Simulation summary

Within GGA-PBEsol, CsRbPdSe2 [Imm2] is found to have a volume of 30.0 Å³/atom.
Within r²SCAN, AlIn4AsSb4 [Cm, monoclinic] is found to have a volume of 32.7 Å³/atom.
As measured, ZnGeN2 (Pna21) has a volume of 11.40 Å³/atom (diffraction). orthorhombic ZnGeN2 [Pna21] was studied in PET-OMat-S+D3(BJ) (machine-learned potential), where its volume equals 11.5 Å³/atom.
Zr6Al2InN3 [Cmcm] was studied in PET-OMat-S (machine-learned potential), where its volume equals 17.0 Å³/atom.